Computed values

KI (space group Fm-3m); RPBE; volume: 50.3 Å³ per atom [experimental value: volume = 43.78 Å³/atom (diffraction)]
MoCoRhCu (space group I-4m2); PET-OMat-S (machine-learned potential); volume: 12.9 Å³ per atom